Calculated properties

SevenNet-l3i5 (machine-learned potential) run on Ba2ZnWO6 in Fm-3m finished: volume = 14 Å³ per atom [experimental value: volume = 13.37 Å³/atom (diffraction)]
BEEF-vdW run on C12H6Se6 in C2/c, at 2 GPa finished: volume = 14 Å³ per atom [experimental value: C12H6Se6 (C2/c) at ambient pressure: volume = 16.01 Å³/atom (295 K, diffraction)]
r2SCAN meta-GGA run on KCu4S3 in P4/mmm, -1% equibiaxial strain in (001) finished: volume = 17 Å³ per atom
MACE-MPA-0 (machine-learned potential) run on V2Fe3Pt3 in Pmmm finished: volume = 13 Å³ per atom
r2SCAN meta-GGA run on ordered Ta1.5Nb0.5Si in Cmcm finished: volume = 16 Å³ per atom
HSE06 hybrid DFT run on Ba2LuRuO6 in Fm-3m, started as P-1 (remark: not the ground state) finished: volume = 14 Å³ per atom [experimental value: volume = 14.15 Å³/atom (diffraction)]
DFT (PBEsol) run on MnSe in P6_3/mmc (remark: not the ground state) finished: volume = 17 Å³ per atom [experimental value: MnSe (P63mc): volume = 24.70 Å³/atom (diffraction)]
PET-OMat-S (machine-learned potential) run on Ti2FeIr2CuGa2 in P-4m2, P-4m2 order with 67% unlike pairs finished: volume = 14 Å³ per atom
HSE06+D3 run on C7H4BrNS in P2_1, at 1.5 GPa finished: volume = 12 Å³ per atom
PET-MAD-S 1.6 (machine-learned potential) run on Ag2CuAlS4 in I-4 finished: volume = 21 Å³ per atom
DFT (PBEsol) run on Mn2PtNi9 in P4/mmm finished: volume = 11 Å³ per atom
vdW-DF3-opt2 run on Sr2Fe4GeP3 in Amm2 finished: volume = 16 Å³ per atom